Simulation summary

Compound	Symmetry	Case	experimental value	Method	Volume [Å³ per atom]
LiAsF6	R-3	-3% uniaxial strain along [11-20]	-	PET-OMAD-S (machine-learned potential)	12.0
B4NP3	R3m	-	-	r²SCAN	10.3
CsScSeTe	Pmm2	-	-	PBE	44.4
Fe5Co2PdNi2	P4/mmm	at a pressure of 6 GPa	-	PET-OMat-S (machine-learned potential)	11.3
ZrTaC2	P4/mmm	-	-	LDA	11.5
Ag3AuCl4	P-43m	-	-	PBEsol+U	25.4
Ba2MnSnO6	P-3m1	-	-	MACE-MPA-0 (machine-learned potential)	15.7
Sn2HfTiO6	Fm-3m	-	-	LDA	12.5
Al3As2Sb	P3m1	-	-	r²SCAN	25.0
GaFeO3	R-3	under uniaxial strain of -4.5% in the [1-100] direction	-	PBEsol	9.7
PdS2	Pbca	-	volume 18.99 Å³/atom (diffraction)	PBE+D3(BJ)	18.1
ordered ZnSe0.6Te0.4	Imm2	under uniaxial strain of +1% in the [001] direction	-	PBE+D3(BJ)	25.1
LaNi3	R-3m	-2% uniaxial strain along [1-100]	unstrained LaNi3 (R-3m): volume 15.56 Å³/atom (diffraction)	PET-OMat-S (machine-learned potential)	15.2
RuMo2Pd	P4/mmm	-	-	PET-OMat-S (machine-learned potential)	15.6
Pb2SiC	P-6m2	-	-	LDA	24.9
W3GeSi5	Cm	-2% biaxial strain in the (010) plane	-	PBEsol	13.2
Ag2PtF6	P-3m1	-	-	PBE	14.0
ordered PbS0.4Se0.6	R-3m	under uniaxial strain of +0.5% in the [11-20] direction	-	PBE	28.9
ordered Hf0.5Ti0.5O2	P-4m2	at a pressure of 3 GPa	-	PET-MAD-S 1.6 (machine-learned potential)	10.4
Pb2ScTaS6	C2/m	under uniaxial strain of -0.5% in the [100] direction	-	PET-OMat-S (machine-learned potential)	23.1
B2 PdCu	Pm-3m	at 12 GPa	PdCu (Pm-3m) at ambient pressure: volume 13.34 Å³/atom (diffraction)	MACE-MPA-0 (machine-learned potential)	12.9
MoCl6	Im-3m	-	-	LDA	30.7
ordered KCl0.5Br0.5	R-3m	-	-	vdW-DF-cx	33.8
ordered GaP0.2As0.8	R3m	+1.5% isotropic strain within the (0001) plane	-	PBEsol	22.7
ordered Hf0.25Zr0.25Ti0.5O2	Pm	-	-	PBE	12.0
CoPd	P3m1	under uniaxial strain of +1.5% in the [1-100] direction	-	EAM (force field)	13.2
CdCl2-type CoCl2	-	under uniaxial strain of -1.6% in the [11-20] direction	unstrained CoCl2 (R-3m): volume 21.09 Å³/atom (diffraction)	rVV10	20.7
Al2Cu	I4/mmm	+1% uniaxial strain along [100]	unstrained Al2Cu (I4/mcm): volume 14.96 Å³/atom (diffraction)	PET-MAD-S 1.6 (machine-learned potential)	14.2
WSe3	P4/nmm	-	-	PBE	38.2
CoTiO3	R-3	-1.5% biaxial strain in the (10-10) plane	unstrained CoTiO3 (R-3): volume 10.27 Å³/atom (diffraction)	rigid-ion Morse (force field)	10.4
In5NP2As2	R3m	-	-	GFN1-xTB (tight binding)	25.0
LiMnSnO4	Pmc21	alternating spin-up and spin-down (001) planes	-	PBEsol	11.2